First-principles data

FePd8Cu2 (C2/m), (001) plane strained biaxially by -2% by PBEsol → DOS within ~0.4 eV of E_F 0.981 states/eV per atom, spin polarization around the Fermi energy -16.78 %, max. atomic spin moment m_s 3.321 μ_B, E_strain 10.20 meV atom⁻¹, half-trace of the in-plane stress tensor (compression negative) -6.080 GPa
Co3CuAl2 (P3m1), P = 4.5 GPa by r2SCAN → DOS within ~0.2 eV of E_F 0.487 states/eV per atom, spin polarization around the Fermi energy -30.51 %, max. atomic spin moment m_s 1.713 μ_B
GaBr2I (C2/m) by rev-vdW-DF2 → cell volume per atom 37.1 Å³/atom
CV2 (Pbcn) by GFN1-xTB (tight binding) → cell volume per atom 11.1 Å³/atom; vs experimental value: volume 10.99 Å³/atom (diffraction)
Cu3AsS4 (Pc) by HSE06 (remark: doubtful: it includes the strain energy of another functional's geometry) → E − E(I-42m ordering) 156.1 meV atom⁻¹
CdGe5O6, freestanding sheet by LDA (remark: doubtful) → EA 3.52 eV
ZrVS3Se (Pm), -1.5% [010] uniaxial strain by vdW-DF → DOS within ~0.2 eV of E_F 0.480 states/eV per atom, spin polarization around the Fermi energy 86.63 %, max. atomic spin moment m_s 1.153 μ_B
BaNpO3 (Pm-3m) by r2SCAN (remark: doubtful) → bulk modulus K 134 GPa
Rb2O (Fm-3m), keeping the K2O lattice by AM05 → Hill-averaged Poisson ratio 0.357, longitudinal wave speed c_L in a polycrystal 3.890 km/s, speed of sound (shear waves, polycrystal) 1.833 km/s, θ_D from elastic constants 219.6 K
Pb2ZnS2Se (Cmc2_1) by PET-OMAD-S (machine-learned potential) → cell volume per atom 27.8 Å³/atom
ordered In0.75Ga0.25Te, freestanding sheet, uniaxial Δa/a_0 = -1.5%, with a the shortest lattice vector by HSE06@PBE → calculated direct band gap 2.114 eV
In2B3N4As (Imm2) by N12 → calculated band-gap energy 0.00 eV